Calculated properties

Task: estimate the DFT-PBEsol result for 3C-gallium monophosphide.
Answer: isotropic shear modulus μ (Hill approximation) 53.20 GPa, E$_{VRH}$ 132.0 GPa, c$_{11}$ 134.4 GPa, c$_{12}$ 60.04 GPa, c$_{44}$ 67.64 GPa and Hill-averaged Poisson ratio 0.241
In the lab, it shows a shear modulus of 58 GPa (zincblende, isotropic polycrystal average), a Young's modulus of 140 GPa, a C11 of 141.2 GPa (single crystal, 300 K), a C12 of 62.03 GPa (zinc blende, 300 K), a C44 of 70.47 GPa (zincblende, single crystal, 300 K, n-type, 1-8e16 cm-3) and a Poisson's ratio of 0.31 (single crystal).

Task: estimate the DFT-PBEsol result for rhombohedral InBPSb (R3m, No. 160) (ε$_{biax}$ = +1.5% in the (0001) plane).
Answer: isotropic shear modulus μ (Hill approximation) 44.84 GPa, E$_{VRH}$ 110.7 GPa, c$_{11}$ 129.2 GPa, c$_{12}$ 33.82 GPa and c$_{13}$ 32.58 GPa

Task: estimate the DFT-PBEsol result for tetragonal Ga$_2$AlNAs$_2$ (I-4m2, No. 119).
Answer: isotropic shear modulus μ (Hill approximation) 46.53 GPa, E$_{VRH}$ 119.2 GPa, c$_{11}$ 164.7 GPa, c$_{12}$ 42.11 GPa, c$_{13}$ 67.57 GPa and c$_{33}$ 131.7 GPa

Task: estimate the PET-OMat-S+D3(BJ) (machine-learned potential) result for tetragonal yttrium scandium indium nitride YScIn$_2$N$_4$ (P4mm, No. 99).
Answer: isotropic shear modulus μ (Hill approximation) 106.9 GPa, E$_{VRH}$ 264.5 GPa, c$_{11}$ 308.1 GPa, c$_{12}$ 64.47 GPa, c$_{13}$ 117.5 GPa and c$_{33}$ 294.6 GPa

Task: estimate the DFT-PBEsol result for Al3NP2 (Imm2).
Answer: isotropic shear modulus μ (Hill approximation) 57.15 GPa, E$_{VRH}$ 146.1 GPa, Hill-averaged Poisson ratio 0.278, Vickers hardness (empirical model) 8.629 GPa and longitudinal wave velocity of the polycrystalline aggregate 8.390 km/s

Task: estimate the DFT-PBEsol result for rock-salt CsCl (Fm-3m).
Answer: isotropic shear modulus μ (Hill approximation) 6.71 GPa, E$_{VRH}$ 17.49 GPa, c$_{11}$ 34.37 GPa, c$_{12}$ 5.06 GPa and c$_{44}$ 3.73 GPa
Experimentally, CsCl (Pm-3m) has a shear modulus of 10.1 GPa (298 K, Hill average of single-crystal elastic constants, ultrasonic). Experimentally, CsCl (cubic, Pm-3m) has a Young's modulus of 25 GPa (polycrystal, 293 K).

Task: estimate the DFT-PBEsol result for rock-salt lead monoselenide (Fm-3m, No. 225) (P = 6 GPa).
Answer: isotropic shear modulus μ (Hill approximation) 35.62 GPa, E$_{VRH}$ 93.01 GPa, c$_{11}$ 206.3 GPa, c$_{12}$ 16.45 GPa, c$_{44}$ 15.84 GPa and Hill-averaged Poisson ratio 0.306
When PbSe (Fm-3m) at ambient pressure is measured, the shear modulus is 25.3 GPa (300 K, ultrasonic pulse-echo), the C12 is 19.3 GPa (300 K) and the Poisson's ratio is 0.29 (300 K, ultrasonic pulse-echo). When PbSe (clausthalite, Fm-3m) at ambient pressure is measured, the Young's modulus is 66.9 GPa. When PbSe (cubic, Fm-3m) at ambient pressure is measured, the C11 is 124 GPa and the C44 is 16 GPa.

Task: estimate the DFT-PBEsol result for K2Te (Fm-3m) (-1% biaxial strain in the (001) plane).
Answer: isotropic shear modulus μ (Hill approximation) 6.97 GPa, E$_{VRH}$ 18.21 GPa, strain-induced change in total energy 0.937 meV atom⁻¹, average in-plane stress (σ$_{xx}$ + σ$_{yy}$)/2 (tensile > 0) -0.265 GPa and Hill-averaged Poisson ratio 0.306

Task: estimate the DFT-PBEsol result for chalcopyrite silver gallium ditelluride.
Answer: isotropic shear modulus μ (Hill approximation) 18.14 GPa, E$_{VRH}$ 48.45 GPa, c$_{11}$ 65.74 GPa, c$_{12}$ 41.60 GPa and c$_{13}$ 41.48 GPa

Q: What does DFT-PBEsol give for tetragonal InBSb$_2$ (P-4m2, No. 115)?
A: The isotropic shear modulus μ (Hill approximation) is 26.63 GPa, the E$_{VRH}$ is 69.95 GPa, the c$_{11}$ is 90.85 GPa, the c$_{12}$ is 42.86 GPa, the c$_{13}$ is 47.58 GPa and the c$_{33}$ is 107.0 GPa.

Q: What does DFT-PBEsol give for cubic tungsten ruthenium silicide WRuSi (F-43m, No. 216)?
A: The isotropic shear modulus μ (Hill approximation) is 85.83 GPa, the E$_{VRH}$ is 230.2 GPa, the c$_{11}$ is 323.4 GPa, the c$_{12}$ is 201.1 GPa, the c$_{44}$ is 107.7 GPa and the Hill-averaged Poisson ratio is 0.341.

Task: estimate the PET-OMAD-S (machine-learned potential) result for cubic B$_4$As$_3$N (P-43m, No. 215).
Answer: isotropic shear modulus μ (Hill approximation) 135.6 GPa, E$_{VRH}$ 322.4 GPa, max. Γ phonon freq. (computed cell) 829.5 cm^-1, formation energy referenced to the F-43m phases of BN and BAs 427.3 meV atom⁻¹, Hill-averaged Poisson ratio 0.189 and Vickers hardness (empirical model) 20.48 GPa

Task: estimate the PET-OMAD-S (machine-learned potential) result for monoclinic strontium cadmium phosphide SrCd$_2$P$_2$ (C2/m, No. 12).
Answer: isotropic shear modulus μ (Hill approximation) 35.33 GPa, E$_{VRH}$ 88.80 GPa, max. Γ phonon freq. (computed cell) 286.8 cm^-1, Hill-averaged Poisson ratio 0.257, longitudinal wave velocity of the polycrystalline aggregate 4.480 km/s and polycrystalline transverse sound velocity 2.563 km/s

Task: estimate the PET-OMAD-S (machine-learned potential) result for cubic ordered Sr$_{0.25}$Ca$_{0.75}$Te (Pm-3m, No. 221).
Answer: isotropic shear modulus μ (Hill approximation) 23.51 GPa, E$_{VRH}$ 57.14 GPa, max. Γ phonon freq. (computed cell) 158.3 cm^-1, formation energy referenced to the Fm-3m phases of SrTe and CaTe 15.29 meV atom⁻¹, Hill-averaged Poisson ratio 0.215 and longitudinal wave velocity of the polycrystalline aggregate 3.754 km/s

Task: estimate the MACE-MPA-0 (machine-learned potential) result for hexagonal Ru$_3$Cu intermetallic (P-6m2, No. 187).
Answer: isotropic shear modulus μ (Hill approximation) 123.3 GPa, E$_{VRH}$ 318.6 GPa, c$_{11}$ 465.1 GPa, c$_{12}$ 168.2 GPa, c$_{13}$ 156.4 GPa and c$_{33}$ 410.6 GPa

Task: estimate the PET-OMAD-S (machine-learned potential) result for rhombohedral cadmium titanium tin oxide Cd$_2$TiSnO$_6$ (R3, No. 146).
Answer: isotropic shear modulus μ (Hill approximation) 43.06 GPa, E$_{VRH}$ 117.8 GPa, max. Γ phonon freq. (computed cell) 626.7 cm^-1, formation energy referenced to the R-3 phases of CdTiO$_3$ and CdSnO$_3$ 32.57 meV atom⁻¹, Hill-averaged Poisson ratio 0.367 and longitudinal wave velocity of the polycrystalline aggregate 5.609 km/s

Q: What does DFT-PBEsol give for rhombohedral AlBNAs (R3m, No. 160) (ε$_{biax}$ = -3% in the (0001) plane)?
A: The isotropic shear modulus μ (Hill approximation) is 92.92 GPa, the E$_{VRH}$ is 238.3 GPa, the c$_{11}$ is 362.5 GPa, the c$_{12}$ is 107.4 GPa, the c$_{13}$ is 81.31 GPa and the c$_{33}$ is 376.7 GPa.

Q: What does PET-OMAD-S (machine-learned potential) give for cubic GeC$_7$ (P-43m, No. 215)?
A: The isotropic shear modulus μ (Hill approximation) is 300.4 GPa, the E$_{VRH}$ is 687.8 GPa, the max. Γ phonon freq. (computed cell) is 1221 cm^-1, the ΔE$_{mix}$ vs. Fd-3m Ge and Fd-3m C is 667.6 meV atom⁻¹, the Hill-averaged Poisson ratio is 0.145 and the Vickers hardness (empirical model) is 45.36 GPa.

Q: What does PET-OMat-S (machine-learned potential) give for trigonal AgCuAl intermetallic (P3m1, No. 156)?
A: The isotropic shear modulus μ (Hill approximation) is 31.53 GPa, the E$_{VRH}$ is 86.14 GPa, the c$_{11}$ is 145.7 GPa, the c$_{12}$ is 91.28 GPa, the c$_{13}$ is 75.96 GPa and the c$_{33}$ is 189.2 GPa.

Task: estimate the DFT-PBEsol result for trigonal SrGaSiH (P3m1, No. 156).
Answer: isotropic shear modulus μ (Hill approximation) 45.20 GPa, E$_{VRH}$ 106.7 GPa, c$_{11}$ 154.5 GPa, c$_{12}$ 35.83 GPa, c$_{13}$ 24.47 GPa and c$_{33}$ 65.92 GPa

Task: estimate the MACE-MPA-0 (machine-learned potential) result for tetragonal TiTaCN (P4/mmm, No. 123).
Answer: isotropic shear modulus μ (Hill approximation) 177.5 GPa, E$_{VRH}$ 446.9 GPa, c$_{11}$ 566.8 GPa, c$_{12}$ 250.1 GPa, c$_{13}$ 131.6 GPa and c$_{33}$ 622.2 GPa

Q: What does PET-OMAD-S (machine-learned potential) give for L12 Ni$_3$Ge (Pm-3m, No. 221)?
A: The isotropic shear modulus μ (Hill approximation) is 93.25 GPa, the E$_{VRH}$ is 243.4 GPa, the c$_{11}$ is 302.8 GPa, the c$_{12}$ is 160.9 GPa, the c$_{44}$ is 112.0 GPa and the Hill-averaged Poisson ratio is 0.305.
Experimentally, it has a C11 of 263 GPa (single crystal), a C12 of 143 GPa (single crystal) and a C44 of 103 GPa (single crystal).

Task: estimate the DFT-PBEsol result for tetragonal Zn$_2$HgSeTe$_2$ (I-4m2, No. 119).
Answer: isotropic shear modulus μ (Hill approximation) 20.59 GPa, E$_{VRH}$ 54.46 GPa, c$_{11}$ 83.95 GPa, c$_{12}$ 27.22 GPa and c$_{13}$ 42.65 GPa

Task: estimate the PET-OMAD-S (machine-learned potential) result for TiNbC2 (I41/amd).
Answer: isotropic shear modulus μ (Hill approximation) 155.2 GPa, E$_{VRH}$ 387.1 GPa, c$_{11}$ 548.5 GPa, c$_{12}$ 109.0 GPa, c$_{13}$ 111.3 GPa and c$_{33}$ 534.1 GPa

Task: estimate the DFT-PBEsol result for InAlN2 (P3m1).
Answer: isotropic shear modulus μ (Hill approximation) 76.04 GPa, E$_{VRH}$ 197.3 GPa, c$_{11}$ 263.9 GPa, c$_{12}$ 109.6 GPa and c$_{13}$ 96.28 GPa

Task: estimate the PET-OMAD-S (machine-learned potential) result for B2 CuZn.
Answer: isotropic shear modulus μ (Hill approximation) 31.10 GPa, E$_{VRH}$ 86.01 GPa, c$_{11}$ 125.8 GPa, c$_{12}$ 120.9 GPa, c$_{44}$ 92.29 GPa and Hill-averaged Poisson ratio 0.383
When CuZn (Pm-3m) is measured, the shear modulus is 36.9 GPa (298 K, Hill average of single-crystal elastic constants, ultrasonic), the C11 is 129 GPa (B2, single crystal, 298 K), the C12 is 109.7 GPa (bcc, single crystal, ordered), the C44 is 82.2 GPa (beta-brass, single crystal, 298 K, ultrasonic pulsing) and the Poisson's ratio is 0.356 (298 K, adiabatic, Hill average of single-crystal elastic constants, ultrasonic). When CuZn (bcc) is measured, the Young's modulus is 98.067 GPa (polycrystal).

Q: What does PET-OMat-S (machine-learned potential) give for tetragonal Pb$_2$SnS$_2$Se (I4/mmm, No. 139)?
A: The isotropic shear modulus μ (Hill approximation) is 23.19 GPa, the E$_{VRH}$ is 60.04 GPa, the c$_{11}$ is 79.63 GPa, the c$_{12}$ is 51.85 GPa, the c$_{13}$ is 14.04 GPa and the c$_{33}$ is 119.1 GPa.

Q: What does DFT-PBEsol give for wurtzite ZnO (P63mc)?
A: The isotropic shear modulus μ (Hill approximation) is 40.73 GPa, the E$_{VRH}$ is 111.8 GPa, the energy relative to the rock-salt phase is -110.2 meV atom⁻¹, the Hill-averaged Poisson ratio is 0.372 and the longitudinal wave velocity of the polycrystalline aggregate is 5.933 km/s.
As measured, it has a shear modulus of 45 GPa (hexagonal, polycrystal, 293 K), a Young's modulus of 126 GPa (wurtzite, Voigt average from measured single-crystal stiffnesses), a Poisson's ratio of 0.357 (wurtzite, single crystal, 293 K, Hill average from single-crystal constants, ultrasonic pulse) and a longitudinal speed of sound of 6.4 km/s (300 K).

Task: estimate the DFT-PBEsol result for tetragonal ordered Zn$_{0.5}$Hg$_{0.5}$Te (P-4m2, No. 115).
Answer: isotropic shear modulus μ (Hill approximation) 18.08 GPa, E$_{VRH}$ 47.96 GPa, max. Γ phonon freq. (computed cell) 171.8 cm^-1, formation energy referenced to the F-43m phases of ZnTe and HgTe 12.12 meV atom⁻¹, Hill-averaged Poisson ratio 0.327 and longitudinal wave velocity of the polycrystalline aggregate 3.177 km/s

Task: estimate the DFT-PBEsol result for trigonal indium gallium nitride In$_2$GaN$_3$ (P-3m1, No. 164).
Answer: isotropic shear modulus μ (Hill approximation) 94.06 GPa, E$_{VRH}$ 242.4 GPa, c$_{11}$ 320.1 GPa, c$_{12}$ 152.8 GPa and c$_{13}$ 96.60 GPa

Task: estimate the DFT-PBEsol result for rhombohedral ordered Mg$_{0.5}$Zn$_{0.5}$O (R-3m, No. 166).
Answer: isotropic shear modulus μ (Hill approximation) 84.61 GPa, E$_{VRH}$ 218.2 GPa, c$_{11}$ 309.7 GPa, c$_{12}$ 110.6 GPa and c$_{13}$ 98.82 GPa

Q: What does PET-OMAD-S (machine-learned potential) give for tetragonal IrCuAl$_2$ intermetallic (P4/mmm, No. 123)?
A: The isotropic shear modulus μ (Hill approximation) is 71.98 GPa, the E$_{VRH}$ is 189.1 GPa, the c$_{11}$ is 246.7 GPa, the c$_{12}$ is 122.3 GPa, the c$_{13}$ is 148.9 GPa and the c$_{33}$ is 193.7 GPa.